Ca2TiS2Se2 in I4/mmm, No. 139
functional: PET-OMat-S (machine-learned potential)
lowest optical phonon frequency at Γ (imaginary shown as negative): -55.56 cm^-1

Pd3Sn in P6_3/mmc, No. 194, fixed Ag3Sn cell
functional: DFT-PBEsol
D(E) averaged from about 0.2 eV below to about 0.2 eV above E_F: 0.414 states/eV per atom

Ca3Ga3Si2SbO14 in P321, No. 150
functional: SevenNet-l3i5 (machine-learned potential)
elastic modulus C44: 14.21 GPa
ν_H: 0.382
polycrystalline P-wave velocity: 5.746 km s⁻¹
polycrystalline transverse sound velocity: 2.512 km s⁻¹
Θ_D (elastic): 360.9 K

tetragonal sodium tantalum oxide
functional: MACE-MPA-0+D3(BJ) (machine-learned potential)
formation energy from the elements: -2.86 eV per atom
measured: NaTaO3 (orthorhombic perovskite, Pnma): formation enthalpy = -1378 kJ/mol (powder, 298 K, oxide melt solution calorimetry with thermochemical cycle)

Mo2Ta2S5Te3 in P3m1, No. 156
functional: DFT-PBEsol
remark: doubtful
D(E) averaged from about 0.4 eV below to about 0.4 eV above E_F: 0.449 states/eV per atom

Fe6Ga2N in P4/mmm, No. 123, +2.4% equibiaxial strain in (001)
functional: DFT-PBEsol
net magnetic moment μ: 1.04 μB/atom

HfSnSi2O8 in I-4m2, No. 119
functional: DFT-PBEsol
lowest optical phonon frequency at Γ (imaginary shown as negative): 134.5 cm^-1
average high-frequency dielectric constant: 3.975
n_avg (long-wavelength limit, mean over directions): 1.994
signed birefringence (n_ε − n_ω): 0.036

Ca4Bi2O in I4/mmm, No. 139, +3% equibiaxial strain in (100)
functional: hybrid DFT (HSE06)
calculated minimum vertical band gap: 1.530 eV
E_strain: 13.90 meV atom⁻¹
average in-plane stress (tensile positive): 2.759 GPa